DFT results

When Fe7Ga (I4/mmm) is calculated with DFT (r2SCAN), the bulk modulus is 168 GPa.
When TaRb3Te4 (I-43m) is calculated with AM05, the mean electron effective mass is 0.80 electron masses.
When Hf4NbN4 (I4/m) is calculated with DFT-LDA (remark: doubtful: it includes the strain energy of another functional's geometry), the formation energy is -1.88 eV per atom.
When CsHBr2 (I4/mcm) is calculated with DFT (PBEsol), the mean electron effective mass is 0.35 electron masses.
When PF3 (P6_3mc) (at a pressure of 4 GPa) is calculated with HSE12, the computed smallest direct gap is 8.098 eV.
We ran DFT-LDA on La2Mg3O6 (R3m) and found that its hole mass (harmonic mean over directions) is 2.144 m_e.
We ran rev-vdW-DF2 on ReWS2Se2 (P-6m2) and found that its volume is 19.5 Å³ per atom.
When marcasite RhN2 (uniaxial [010] strain of -0.8%) is calculated with r2SCAN-L, the density of states within about 0.2 eV of the Fermi level is 0.557 states/eV per atom.
We ran DFT (r2SCAN) on ordered In0.5Ga0.5P0.5Sb0.5 (P222_1) and found that its density is 5.153 g/cm³, its mean distance to the nearest neighbour is 2.530 Å, its lattice constant a is 6.017 Å, its lattice constant b is 6.038 Å, its lattice constant c is 5.983 Å and its mean distance from the Ga site to its 4 nearest neighbours is 2.540 Å.
We ran EV93 on NbScLu2O7 (Cmcm) (remark: doubtful) and found that its mean electron effective mass is 1.88 electron masses.
We ran DFT (PBEsol) on Pd6Se (R-3m) (uniaxial [1-100] strain of -2%) and found that its computed band gap is 0.00 eV.
We ran MACE-MPA-0 (machine-learned potential) on Mg2GeO4 (I-42d) (remark: without LO-TO splitting) and found that its highest zone-center phonon frequency is 714 cm⁻¹. Experimentally, Mg2GeO4 (Fd-3m) has a highest zone-centre phonon of 777 cm⁻¹ (powder, Raman).
When CFN (Pmmn) is calculated with r2SCANh, the computed band gap is 6.97 eV.
We ran TASK on YAgF4 (P4/mmm) (remark: doubtful) and found that its hole mass (harmonic mean over directions) is 9.204 m_e.
We ran DFT (r2SCAN) on Cu5MgS3Te3 (P3m1) and found that its formation energy is -0.27 eV per atom.
When VSiC2 (P3m1) (uniaxial [11-20] strain of +0.5%) is calculated with DFT (r2SCAN), the mean transverse strain is -0.116 %.
We ran LDA (VWN) on NiFeSe (P-3m1) and found that its net magnetic moment is 0.96 μB per atom.
When Mo2N (I4_1/amd) is calculated with DFT (PBEsol) (remark: doubtful: two programs disagree under PBEsol), the extinction coefficient at 589 nm is 3.497 and the extinction coefficient at 193 nm is 2.555.
When Ru8Cu (I4/mmm) is calculated with hybrid DFT (HSE06), the volume is 13.2 Å³ per atom.
We ran mBEEF on Zn3CoEu (Pm-3m) (at a pressure of 15 GPa) (remark: doubtful) and found that its volume is 16.7 Å³ per atom.
When Mg2Ti5 (C2/m) (under uniaxial strain of +2.25% in the [010] direction, other dimensions fixed) is calculated with DFT (r2SCAN), the mean distance to the nearest neighbour is 2.900 Å, the shortest distance from Mg to its first shell of neighbours is 2.897 Å and the longest distance from Mg to its first shell of neighbours is 3.042 Å.
We ran DFT (r2SCAN) on Mn7Cr (I4/mmm) (remark: doubtful) and found that its density is 7.024 g/cm³, its mean distance to the nearest neighbour is 2.547 Å, its lattice constant a is 4.180 Å, its lattice constant c is 11.81 Å and its mean distance from the Mn site to its first shell of neighbours is 2.677 Å.
When C12H30I4N2 (C2/m) (at a pressure of 6 GPa) is calculated with r2SCAN+D3(BJ)-ATM (remark: without LO-TO splitting), the highest zone-center phonon frequency is 3211 cm⁻¹. As measured, C12H30I4N2 (C2/m) at ambient pressure has a highest zone-centre phonon of 3011 cm⁻¹ (ATR infrared).
We ran hybrid DFT (HSE06) on HgSn2Pb2S5 (Cm) (+0.5% biaxial strain parallel to (001)) and found that its longest distance from S to its first shell of neighbours is 3.167 Å and its strain normal to the (001) plane is -0.394 %.
We ran MACE-MPA-0 (machine-learned potential) on BiSc4S3 (I4/mmm) and found that its shear modulus (Hill average) is 43.11 GPa, its Young's modulus (Hill average) is 109.3 GPa, its elastic constant C11 is 179.0 GPa, its elastic constant C12 is 21.84 GPa, its elastic constant C13 is 26.63 GPa and its elastic constant C33 is 198.9 GPa.
When ordered Ba0.5Sr0.5PbTe2 (P2/m) is calculated with DFT (r2SCAN), the formation energy is -1.26 eV per atom.
When LaRbSe2 (R-3m) (at the lattice parameters of RbLaS2) is calculated with LMBJ (remark: doubtful), the mean electron effective mass is 1.48 electron masses.
We ran hybrid DFT (HSE06) on AlBiO3 (R-3c) and found that its computed smallest direct gap is 3.725 eV.
When SnHfS4 (C2/m) is calculated with RPA@r2SCAN, the formation energy is -1.17 eV per atom.
When AuCs5O2Se (P4/mmm) is calculated with DFT-LDA, the volume is 34.5 Å³ per atom.
When SrPb2Te3 (P-3m1) (on the lattice of SrSn2Te3) is calculated with hybrid DFT (HSE06), the mean electron effective mass is 0.19 electron masses.
When Zn3Mg3S2Se4 (Cm) is calculated with DFT (PBEsol), the hole mass (harmonic mean over directions) is 0.465 m_e.